Simulation summary

crystal; space group; case; functional; remark; result; lab value
rhombohedral Au5Sb; R32; (0001)-plane biaxial strain: -0.8%; GGA-PBEsol; -; "density of states within about 0.2 eV of the Fermi level 0.319 states/eV per atom; mean in-plane stress, positive in tension -0.779 GPa"; -
monoclinic Zr2SbAs3S12; Pm; -; BLYP; doubtful; hole mass (harmonic mean over directions) 0.975 m_e; -
orthorhombic TiVO4; Pmn2_1; -; PET-OMat-S (machine-learned potential); -; energy relative to the P21/c structure 3.30 meV/atom; -
ordered In0.5Ga0.5S; -; two-dimensional crystal, both in-plane lattice constants changed by -1%; HSEsol; doubtful; ionization potential 6.86 eV; -
Ta; Im-3m; -; r²SCAN; -; volume 18.1 Å³ per atom; volume 18.06 Å³/atom (diffraction)
hexagonal Ta5P6; P6_3/mcm; -; GGA-PBEsol; -; "density 10.07 g/cm³; mean distance to the nearest neighbour 2.487 Å; lattice constant a 5.980 Å; lattice constant c 11.62 Å; mean distance from the P site to its 6 nearest neighbours 2.600 Å"; -
B27 TiSi; -; ε_[010] = +2%, uniaxial; LDA; -; volume 14.3 Å³ per atom; -
tetragonal TiTaCo6; P4/mmm; -; LDA; -; formation energy -0.35 eV per atom; -
hexagonal GaBNAs; P-6m2; at the lattice parameters of AlBNAs; LDA; -; calculated band gap 0.00 eV; -
Cs2CuNiF6; P4/mmm; -; r²SCAN; -; net magnetic moment 0.00 μB per atom; -
orthorhombic Hf3SnO8; Pmm2; -; GGA-PBEsol; -; calculated smallest direct gap 2.803 eV; -
AlTaO4; P-4m2; at 3 GPa; HSE06@PBE; -; calculated smallest direct gap 5.078 eV; -